r2SCAN meta-GGA run on hexavanadium tridecaoxide (C2/m, monoclinic) finished: elongation of the equilibrium shape = 1.19, flatness of the equilibrium shape = 1.65, share of the equilibrium shape on its main form of face = 48.7 %, mean surface energy of the equilibrium shape = 0.60 J/m², formation energy of a 5 nm particle = -2.528 eV per atom, sphericity of the equilibrium shape = 0.82
r2SCAN meta-GGA run on Pm2Se3 (Pnma, orthorhombic) finished: formation energy = -2.21 eV per atom
r2SCAN meta-GGA run on Ge10Ir4Sc5 (P4/mbm, tetragonal) finished: shear modulus = 51 GPa, Young's modulus = 135 GPa
r2SCAN meta-GGA run on NTa2Ti (P4/nmm, tetragonal) finished: bulk modulus = 219 GPa
r2SCAN meta-GGA run on Pt4Sb4Zr3 (I-42m, tetragonal), (1 0 2)-oriented surface finished: work function = 4.08 eV
r2SCAN meta-GGA run on Fe9Mn3Rh (P1, triclinic), (0 2 -3)-oriented surface finished: surface energy = 2.25 J/m²
HSE06 hybrid DFT run on Cd3Cs2K2O5 (P-1, triclinic) finished: calculated band gap = 2.60 eV
r²SCAN+rVV10 run on GaNiY (Pnma, orthorhombic) finished: formation energy = -0.66 eV per atom
r2SCAN meta-GGA run on BCo4Y (P6/mmm, hexagonal) (remark: the magnetic order is undecided) finished: magnetic moment = 0.75 μB per atom; vs lab value: saturation moment per atom = 0.442 μB (CeCo4B type, 4.2 K)
r²SCAN+rVV10 run on ordered Mg0.75Hg0.25S (P-43m, cubic), (1 1 0)-oriented surface finished: surface energy = 0.67 J/m²
r²SCAN+rVV10 run on IrLu2 (Pnma, orthorhombic) finished: formation energy = -0.81 eV per atom
r2SCAN meta-GGA run on TaTi2Tl (P4/mmm, tetragonal) finished: density = 10.76 g/cm³, energy above competing phases = 15 meV/atom, cohesive energy = 4.89 eV/atom, states at Fermi level = 0.74 per eV per atom
r2SCAN meta-GGA run on ordered Sr0.5Ca0.5O2 (C2, monoclinic), neutral missing Sr atom, Sr-rich finished: formation energy = 7.85 eV
r2SCAN meta-GGA run on ordered Ba2GeTe2.5Se1.5 (P1, triclinic) finished: formation energy = -1.39 eV per atom
r2SCAN meta-GGA run on PTe5Zr4 (C2/m, monoclinic), (1 0 0)-oriented surface finished: adsorption energy of whole CH4 in r2SCAN = -0.11 eV
r2SCAN meta-GGA run on Al4Fe3Mn2 (I4/mmm, tetragonal), nonmagnetic calculation finished: density = 6.21 g/cm³, cohesive energy = 3.92 eV/atom, states at Fermi level = 1.082 per eV per atom
HSE06 hybrid DFT run on ordered GaSb0.5As0.5 (I-42d, tetragonal) finished: calculated least direct gap = 1.07 eV; vs lab value: GaSb0.5As0.5 (alloy, F-43m): band gap = 0.81 eV
r2SCAN meta-GGA run on Cu3Pd13S7 (R3m, rhombohedral) finished: formation energy = -0.33 eV per atom
r²SCAN+rVV10 run on IrO4Ta (I4_1md, tetragonal) finished: shear modulus = 82 GPa, Young's modulus = 225 GPa
optB86b-vdW run on palladium selenite (P2_1/m, monoclinic) finished: magnetic moment = 0.00 μB per atom
r²SCAN+U run on BaV2(P2O7)2 (P-1) finished: density = 3.41 g/cm³, energy above competing phases = -25 meV/atom
HSE06 hybrid DFT run on K2BaTa2O7 (I4/mmm) finished: calculated band gap = 3.58 eV
NEVPT2 run on CuInMg2S4 (I-42m, tetragonal) finished: energy of Co²⁺'s ⁴T1(F) band = 0.823 eV, energy of Co²⁺'s ⁴T1(P) band = 2.35 eV
r²SCAN+rVV10 run on GeO8P2Sr (C2/m, monoclinic) finished: volume = 12.0 Å³ per atom; vs lab value: GeO8P2Sr (C2/c): volume = 12.17 Å³/atom (293 K, diffraction)
r2SCAN meta-GGA run on CuNbO3 (C2, monoclinic) finished: volume = 14.0 Å³ per atom; vs lab value: CuNbO3 (C2/m): volume = 13.54 Å³/atom (diffraction)
r²SCAN+rVV10 run on Br4Cs2Mg (I4/mmm, tetragonal) finished: magnetic moment = 0.00 μB per atom
r2SCAN meta-GGA run on CeNiGe (P63/mmc), (10-12) surface finished: work function = 3.24 eV
HSE06 hybrid DFT run on CuLiTe (F-43m, cubic) finished: calculated least direct gap = 2.17 eV, calculated band gap with spin-orbit coupling = 1.75 eV
the study of a defect (r²SCAN, against HSE06's band edges) run on MgGeAs2 (I-42d), Tl on Mg's site finished: defect's formation energy in mid-gap, under the growth that favours it = 0.41 eV
HSE06 hybrid DFT run on AlCuMg2Se4 (I-42m, tetragonal) finished: formation energy = -1.10 eV per atom
GGA-PBEsol run on NiSn3Zr5 (P6_3/mcm, hexagonal), (21-30)-oriented surface, nonmagnetic calculation finished: work function = 4.25 eV
HSEsol run on Ag16Al8In7ScSe32 (I-4, tetragonal) finished: calculated band gap with spin-orbit coupling = 1.59 eV, density = 5.40 g/cm³, energy above competing phases = 11 meV/atom